rock-salt GaN (Fm-3m); hybrid DFT (HSE06); calculated band gap 1.86 eV; vs observed: GaN (adamantine): band gap = 3.4 eV (300 K)
PtSe2 (platinum(IV) selenide) (R-3m), at 1 GPa; optB88-vdW (remark: doubtful: the gap is so narrow that the bands may be crossed or inverted); calculated band gap 0.12 eV; vs observed: PtSe2 (1T, P-3m1): band gap = 0.62 eV (film, bilayer, scanning tunneling spectroscopy)
SrPt2Al (R-3m); DFT (LDA); density of states within about 0.2 eV of the Fermi level 0.363 states/eV per atom; mean Fermi velocity 6.204 10⁵ m/s
Be3Cd3Se2Te4 (P3m1); PET-MAD-S 1.6 (machine-learned potential); elastic constant C44 15.10 GPa; Poisson's ratio (Hill average) 0.334; longitudinal speed of sound in a polycrystal 3.607 km/s; transverse speed of sound in a polycrystal 1.800 km/s; elastic Debye temperature 201.1 K
Ba2ZnTe2F2 (P-4m2); DFT (r2SCAN); lattice constant a 4.438 Å; lattice constant c 9.535 Å; density 5.598 g/cm³; mean distance to the nearest neighbour 2.676 Å; shortest distance from Te to its first shell of neighbours 2.698 Å; longest distance from Te to its first shell of neighbours 2.698 Å
TiNb3S5Se3 (P3m1); optPBE-vdW; volume 21.4 Å³/atom
Pd4Mg3In5 (P-43m); DFT (r2SCAN); energy of formation -0.49 eV/atom
Mg3BN3 (magnesium boronitride) (P6_3/m); PET-OMAD-S (machine-learned potential); energy of formation -0.96 eV/atom
HfTaNbC3 (P3m1); HSEsol+SOC; density of states within about 0.2 eV of the Fermi level 0.217 states/eV per atom
F (elemental fluorine) (R-3m), at 2 GPa; HLE17 (remark: doubtful: the result may owe much to the strain of another method's geometry); calculated band gap 3.59 eV
Ga3NP2 (Imm2), +1.6% biaxial strain in the (001) plane, other dimensions held; DFT (r2SCAN); calculated smallest direct gap 0.621 eV
2H-molybdenum(IV) telluride (P6_3/mmc), -1% uniaxial strain along [11-20]; rev-vdW-DF2; volume 25.5 Å³/atom; vs observed: unstrained MoTe2 (P63/mmc): volume = 24.96 Å³/atom (diffraction)
YSeI (Pmmn), -3% biaxial strain in the (001) plane; r2SCAN+D3(BJ); energy relative to the unstrained cell 16.86 meV/atom; mean in-plane stress, positive in tension -2.583 GPa
CaCdSn (P63mc); vdW-DF-cx; energy of formation -0.58 eV/atom
PdNO2F6 (Cmmm), at 1.5 GPa; HSE06+D3(BJ) (remark: without LO-TO splitting); top optical phonon 2519 cm-1
InAlSe3 (Cc); DFT (LDA) (remark: doubtful: it includes the strain energy of another functional's geometry); energy of formation -0.63 eV/atom
MgZrAuAg (F-43m); DFT (PBEsol) (remark: without LO-TO splitting); top optical phonon 242 cm-1
PtSBr2 (P2_1/m), -2% biaxial strain in the (100) plane; r2SCAN+rVV10; energy relative to the unstrained cell 4.241 meV/atom; mean in-plane stress, positive in tension -1.396 GPa
TiRuNiAl (F-43m); DFT (LDA); lowest optical phonon at the zone centre (negative if imaginary) 199.1 cm⁻¹
Ti3AlN2 MAX phase, on the lattice of Ti3GaN2; TM; calculated band gap 0.00 eV
Ta5Cr (P4/mmm); hybrid DFT (HSE06); energy of formation 0.17 eV/atom
ScNb3Zr2 (P-62m); SevenNet-l3i5 (machine-learned potential) (remark: without LO-TO splitting); top optical phonon 200 cm-1
CuVO3 (Cmcm); DFT (r2SCAN); density 3.898 g/cm³; mean distance to the nearest neighbour 1.777 Å; lattice constant a 5.319 Å; lattice constant b 10.08 Å; lattice constant c 5.164 Å; mean distance from the Cu site to its 5 nearest neighbours 2.091 Å
BaMg2S3 (Immm); DFT (PBEsol); energy of formation -1.68 eV/atom